FeCu [P4/mmm] by DFT (PBE) (remark: doubtful: it includes the strain energy of another functional's geometry) → formation energy 0.10 eV per atom [experimental value: FeCu (alloy, Fm-3m): formation enthalpy = 25.99 kJ/mol (DSC heat of decomposition into Fe and Cu)]
B2 RuAl [Pm-3m] by SCAN → N(E) within ~0.2 eV of E<sub>F</sub> 0.759 states/eV per atom, avg. Fermi velocity v<sub>F</sub> 5.816 10⁵ m/s
Pt<sub>4</sub>S<sub>3</sub>Se<sub>5</sub> [P3m1] by PBE+D3(BJ) → N(E) within ~0.4 eV of E<sub>F</sub> 0.210 states/eV per atom
Y<sub>2</sub>TlP<sub>3</sub> [P-6m2] by DFT (PBE) → N(E) within ~0.2 eV of E<sub>F</sub> 0.279 states/eV per atom
MoVS4 [P-6m2] by DFT (PBE) → magnetic moment per atom 0.12 Bohr magnetons per atom
Ba<sub>2</sub>ZnSb<sub>2</sub> [Ibam], -0.5% biaxial strain in the (001) plane by DFT (PBE) → energy relative to the unstrained structure 0.485 meV per atom, average in-plane stress (tensile positive) -0.437 GPa
TaAs [I4<sub>1</sub>md], -2.25% biaxial strain in the (001) plane by SevenNet-0+D3(BJ) (machine-learned potential) → energy relative to the unstrained structure 13.26 meV per atom, average in-plane stress (tensile positive) -5.308 GPa
TiSi<sub>2</sub>C<sub>3</sub> [P3m1], -3% biaxial strain in the (0001) plane by GLLB-SC → electron effective mass m* 0.67 m_0
LaSiGeTaO<sub>8</sub> [I-4m2], -0.75% biaxial strain in the (100) plane by AM05 (remark: doubtful) → m<sub>h</sub>* (harmonic average over directions) 0.949 m_0
Hf2GeO6 [P-3m1] by TPSS (remark: doubtful: it includes the strain energy of another functional's geometry) → formation energy -2.70 eV per atom
GeSnSSe3, sheet by HSE06 hybrid DFT → calculated bandgap energy 0.87 eV
diamond cubic Sn, -1.6% uniaxial strain along [001] by DFT (PBE) → volume 36.7 Å^3/atom [experimental value: unstrained Sn (Fd-3m): volume = 34.19 Å³/atom (diffraction)]
TiO2 [Fm-3m], on the lattice of ZrO2 by MS2 → m<sub>h</sub>* (harmonic average over directions) 0.578 m_0 [experimental value: unstrained TiO2 (anatase, I41/amd): hole mass = 0.8 m_e]
M'-YTaO<sub>4</sub> [P2/c] by TPSS → electron effective mass m* 1.75 m_0
MgZnPI [P3m1] by DFT-LDA → C<sub>33</sub> 45.86 GPa, C<sub>44</sub> 3.50 GPa, Poisson's ratio (Voigt–Reuss–Hill average) 0.397, longitudinal sound velocity v<sub>l</sub> (polycrystalline) 3.497 km/s, polycrystalline transverse sound velocity 1.448 km/s, elastic-constant Debye temperature T<sub>D</sub> 163.7 K
Li<sub>2</sub>Ba<sub>2</sub>Cd<sub>3</sub>Sn<sub>3</sub> [Cm], -1.5% biaxial strain in the (100) plane by DFT (PBEsol) → N(E) within ~0.2 eV of E<sub>F</sub> 0.482 states/eV per atom
Na<sub>2</sub>AgBi<sub>3</sub>S<sub>6</sub> [C2/m], -1% biaxial strain in the (001) plane by DFT-LDA → electron effective mass m* 0.21 m_0
Fe<sub>3</sub>Co<sub>2</sub> [Fmmm] by DFT (PBEsol) → formation energy 0.04 eV per atom
Cu<sub>2</sub>NiSn [Amm2], -1% biaxial strain in the (001) plane by PET-OMat-S (machine-learned potential) → volume 13.7 Å^3/atom [experimental value: unstrained Cu2NiSn (Fm-3m): volume = 13.26 Å³/atom (diffraction)]
W<sub>3</sub>MoS<sub>8</sub> [Imm2], -1.5% uniaxial strain along [100] by PBE+D3(BJ) → unit-cell parameter a 3.105 Å, b lattice parameter 24.27 Å, c-axis lattice parameter 5.478 Å, mass per unit volume 7.271 g/cm^3, average nearest-neighbor distance 2.398 Å, smallest first-neighbour distance of tungsten 2.398 Å
Sn<sub>3</sub>SSe<sub>5</sub> [R3], +1.5% biaxial strain in the (0001) plane by LAK → calculated bandgap energy 0.87 eV [experimental value: unstrained Sn3SSe5 (alloy, P-3m1): optical gap = 1.41 eV (300 K, piezoreflectance)]
WMoIrAg [Pmm2] by DFT-LDA → unit-cell parameter a 2.738 Å, b lattice parameter 4.445 Å, c-axis lattice parameter 4.890 Å, mass per unit volume 16.18 g/cm^3, average nearest-neighbor distance 2.736 Å
ZrNi<sub>4</sub>As<sub>2</sub> [P4<sub>2</sub>/mnm], +2% biaxial strain in the (001) plane, other dimensions held by PET-MAD-S 1.6 (machine-learned potential) → energy relative to the unstrained structure 10.74 meV per atom, average in-plane stress (tensile positive) 6.294 GPa
SnGeO4 [P-3m1] by rVV10 → mass per unit volume 5.609 g/cm^3, average nearest-neighbor distance 2.055 Å, unit-cell parameter a 3.105 Å, c-axis lattice parameter 9.053 Å, mean distance between the oxygen site and the 3 closest atoms 2.055 Å